First-principles data

| Compound | Space group | System | Theory | Result | observed |
|---|---|---|---|---|---|
| SnGeS2 | P4/mmm | - | PBE | volume 22.9 Å³ per atom | - |
| orthorhombic ordered Mg0.5Zn0.5O | Pmc21, No. 26 | -1.6% axial strain in the [100] direction | HSE06@PBE | calculated band gap 3.87 eV | Mg0.5Zn0.5O (alloy, P63mc): band gap 4.5 eV (film) |
| Sr2ScTaO6 | P4/mmm | - | SevenNet-0 (machine-learned potential) | bulk modulus 150 GPa | - |
| orthorhombic Hf3Fe4Ge4 | Immm, No. 71 | - | PBE | net moment 0.50 μB per atom | - |